Co2Pd (Cmcm), no spin
functional: DFT (LDA)
density of states within about 0.2 eV of the Fermi level: 2.859 states/eV per atom

alpha-RuP4 (P21/c)
functional: DFT-PBE
remark: doubtful
mean electron mass: 0.60 m_e

tantalum vanadium nitride (TaVN₂) (P3m1)
functional: PW91
density of states within about 0.2 eV of the Fermi level: 0.444 states/eV per atom
mean Fermi velocity: 2.521 10⁵ m/s

WSiC₂ (P3m1), (0001) in-plane biaxial strain of -0.5%
functional: DFT-PBEsol
lattice constant a: 3.077 Å
lattice constant c: 11.12 Å
density: 8.594 g/cm³
mean distance to the nearest neighbour: 1.931 Å
shortest distance from W to its first shell of neighbours: 2.006 Å
longest distance from W to its first shell of neighbours: 2.098 Å

intermetallic La₂PdNiGa₄ (Amm2), -1% strain applied along the [010] axis
functional: DFT-PBEsol
longest distance from La to its first shell of neighbours: 3.422 Å
mean transverse strain: 0.270 %

barium manganese antimonide (BaMn₂Sb₂) (I4/mmm), -2.4% strain applied along the [110] axis
functional: DFT-PBE
remark: not the ground state
net moment: 1.47 μB/atom

MgGeN₂ (R3m), (0001) in-plane biaxial strain of +0.8%
functional: WC
volume: 12.4 Å³/atom

hafnium aluminum carbide (Hf₂Al₃C₄) (P6₃/mmc), +3.6% [0001]/[1-100] shear strain
functional: DFT-PBEsol
density of states within about 0.4 eV of the Fermi level: 0.100 states/eV per atom
energy relative to the unstrained cell: 8.210 meV/atom
shear stress: 6.313 GPa

Ti2ZrMoSi4 (Pm)
functional: PET-OMat-S (machine-learned potential)
volume: 15.4 Å³/atom

LaFe4Sb12 (Im-3), +1.5% biaxial strain in the (111) plane
functional: DFT-PBEsol
lattice constant a: 9.117 Å
density: 7.996 g/cm³
mean distance to the nearest neighbour: 2.577 Å
shortest distance from Fe to its first shell of neighbours: 2.523 Å
longest distance from Fe to its first shell of neighbours: 2.540 Å
strain normal to the (111) plane: -1.155 %
measured: unstrained LaFe4Sb12 (Im-3): a = 9.139 Å

rock-salt AgCl (Fm-3m), started as P21/m
functional: GW (G0W0 from PBE)
calculated band gap: 2.19 eV
measured: band gap 3.2 eV (indirect)

intermetallic CoNiCu₂ (P4mm)
functional: EAM (force field)
volume: 11.4 Å³/atom

γ-TaNO, +1.6% [100] uniaxial strain, lateral dimensions fixed
functional: RPBE
remark: doubtful
mean electron mass: 0.83 m_e

MgSnO2 (Imma)
functional: PBE+D3(BJ)
energy of formation: -1.80 eV/atom

CoAg (P-6m2), -1% uniaxial strain along [11-20]
functional: WC
calculated band gap: 0.00 eV

Na₆CS (Pmmm)
functional: DFT-PBEsol
longest distance from Na to its first shell of neighbours: 3.160 Å

tungsten molybdenum sulfide (WMo₂S₆) (Cm), +3% (001) biaxial strain, out-of-plane dimension fixed
functional: PBE0@PBE
calculated smallest direct gap: 1.577 eV

wurtzite MgTe
functional: DFT-HSE06
calculated smallest direct gap: 3.135 eV
measured: band gap 3.49 eV (β, wurtzite, direct)

magnesium zinc oxide (MgZnO₂) (P3m1), at 2.5 gigapascals
functional: GW (G0W0 from PBE)
calculated band gap: 3.47 eV
measured: MgZnO2 (alloy, P63mc): band gap 4.5 eV (film)

Ti₃SeS₂ (Cm), +1.6% strain applied along the [100] axis
functional: DFT-r2SCAN
remark: doubtful
density of states within about 0.2 eV of the Fermi level: 0.158 states/eV per atom

lutetium scandium nitride (Lu₂Sc₃N₅) (Immm)
functional: PET-OMAD-S (machine-learned potential)
energy of formation: -1.90 eV/atom

SiGeO₄ (P1)
functional: PBE0@PBE
calculated smallest direct gap: 7.180 eV

intermetallic MnPtNi₆ (Pmm2)
functional: DFT-PBEsol
energy of formation: -0.04 eV/atom

Mg₃ZnCd₂S₃Se₃ (Cm), +1.5% strain applied along the [010] axis
functional: DFT-r2SCAN
lattice constant a: 7.078 Å
lattice constant b: 12.55 Å
lattice constant c: 7.057 Å
density: 3.895 g/cm³
mean distance to the nearest neighbour: 2.461 Å
shortest distance from S to its first shell of neighbours: 2.373 Å

chalcopyrite ZnSiP₂ (I-42d)
functional: MACE-MPA-0 (machine-learned potential)
volume: 19.6 Å³/atom

palladium nickel silicide (PdNiSi) (Amm2)
functional: DFT-PBEsol
calculated band gap: 0.00 eV

rock salt PbTe
functional: DFT-r2SCAN
longitudinal speed of sound in a polycrystal: 3.117 km/s
transverse speed of sound in a polycrystal: 1.821 km/s
elastic Debye temperature: 184.3 K
measured: longitudinal speed of sound 2910 m/s (300 K, ultrasonic pulse-echo), transverse speed of sound 1559 m/s, Debye temperature 130 K (calorimetric)

zinc blende GaN (F-43m)
functional: PBEsol0
calculated smallest direct gap: 3.271 eV
measured: band gap 3.3 eV (zincblende, 0 K, direct)

Au
functional: WC
bulk modulus: 174 GPa
measured: bulk modulus 180 GPa (fcc)

In₄GaP₃As₂ (R3m), (0001) in-plane biaxial strain of -2.4%
functional: DFT-PBEsol
energy relative to the unstrained cell: 12.86 meV/atom
mean in-plane stress, positive in tension: -3.397 GPa

HgGeI₄, sheet
functional: DFT-PBEsol
calculated smallest direct gap: 1.530 eV

intermetallic FeCo₃ (Pmm2), (001) in-plane biaxial strain of -0.5%
functional: TPSS
net moment: 1.79 μB/atom